Ba2PbSi2O6(SO4) (Pnma): calculated and measured properties

Volume: calculated: r2SCAN 15.31 Å³/atom | measured: 15.13 Å³/atom (296 K, diffraction)